| Crystal | Space group | Case | Functional | Remark | Result | observed |
|---|---|---|---|---|---|---|
| CsCuS6 | P-1 | on the r2SCAN+rVV10 structure | PBEsol with ACBN0's U's | - | calculated energy gap 1.17 eV | band gap = 2.2 eV |
| gamma'-CMo | - | - | HSE06+D3 | - | bulk modulus 397 GPa | - |
| B2 CoAl | Pm-3m | - | revTPSS | - | second-order elastic constant C33 340 GPa; second-order elastic constant C44 162 GPa; second-order elastic constant C66 162 GPa | - |
| AlC2Ti3 | P63/mmc | - | HSE06+D3 | - | T_Debye 864 K | Debye temperature = 758 K (polycrystal, from elastic constants, ultrasonic pulse-echo) |
| Cs2Hg3I8 | Cm | - | DFT-LDA | - | formation energy -0.68 eV/atom | - |
| CeRu2Si2 | I4/mmm | - | GGA-PBE | - | lattice constant a 4.198 angstrom; unit-cell parameter c 9.708 angstrom | a = 4.197, c = 9.797 Å (body-centred tetragonal ThCr2Si2 type, diffraction) |
| zinc-blende ZnS | F-43m | - | vdW-DF2 | - | formation energy -0.92 eV/atom | formation enthalpy = -206 kJ/mol, or -1.068 eV/atom (zincblende, 298.15 K) |
| Ge3O11Pb5 | P3 | - | B3LYP | - | atomic volume 18.5 Å³/atom | volume = 16.76 Å³/atom (diffraction) |
| δ-Y2S3 | P21/m | - | r2SCAN+D3 | - | lattice constant a 10.160 angstrom; b 4.011 angstrom; unit-cell parameter c 17.544 angstrom; beta 98.64 deg | - |
| B2 NiTi | Pm-3m | - | revTPSS | - | polycrystalline shear modulus G 34.3 GPa; isotropic Young's modulus 96.7 GPa; polycrystalline Poisson's ratio ν 0.411; second-order elastic constant C11 203 GPa; second-order elastic constant C12 169 GPa; second-order elastic constant C13 169 GPa | Young's modulus = 83 GPa (austenite, approximate value), Poisson's ratio = 0.33 (austenite, typical value for wire), C11 = 180 GPa (B2), C12 = 150 GPa (B2); NiTi (phase not stated): shear modulus = 27 GPa (parent (austenite) phase) |
| AsIn | - | - | GGA-PBE | - | second-order elastic constant C33 70.6 GPa; second-order elastic constant C44 33.5 GPa; second-order elastic constant C66 33.5 GPa | C44 = 39.59 GPa (zinc blende, 300 K) |
| F5Mo | C2/m | - | RPBE | it relaxed far from the starting structure | atomic volume 22.0 Å³/atom | volume = 14.65 Å³/atom (diffraction) |
| monoclinic CLi2O3 | - | - | r2SCAN+D4 | - | atomic volume 9.5 Å³/atom | volume = 9.74 Å³/atom (diffraction) |
| MgZn2-type Os2Sc | - | - | rev-vdW-DF2 | - | net spin moment 0.00 μB/atom | - |
| delafossite CrO2Pd | - | - | vdW-DF-cx | - | bulk modulus 181 GPa | - |
| monoclinic double perovskite InNbO6Sr2 | - | - | HSEsol | of the electrons alone, at long wavelengths | index of refraction (n) 2.03; birefringence Δn 0.00821 | - |
| LiMgO4V | Cmcm | on the r2SCAN+rVV10 structure | r²SCAN | of the electrons alone, at long wavelengths | index of refraction (n) 1.85; birefringence Δn 0.0218 | - |
| GdS3Sc | Pnma | - | vdW-DF-cx | - | spin contribution to the Gd magnetic moment 6.89 μB | - |
| inverse spinel CoGa2O4 | Imma | - | r²SCAN | - | spin contribution to the Co magnetic moment 2.54 μB | - |
| Sr(N3)2 | Fddd | - | GGA-PBEsol | - | static k value 6.5 | static permittivity = 8.3 |
| HfRh | Pm-3m | - | revPBE | - | spin contribution to the Rh magnetic moment 0.00 μB | - |
| Cr2O4Si | Fddd | - | r2SCAN+rVV10 | - | lattice constant a 5.677 angstrom; b 9.515 angstrom; unit-cell parameter c 11.102 angstrom | a = 5.701, b = 9.585, c = 11.165 Å (diffraction, on the paper's own axes) |
| chalcopyrite CdP2Sn | - | - | r²SCAN | - | formation energy -0.18 eV/atom | formation enthalpy = -89.8 kJ/mol |
| Au | - | - | DFT-LDA | - | bulk modulus 195 GPa | bulk modulus = 167 GPa (fcc, commercial purity) |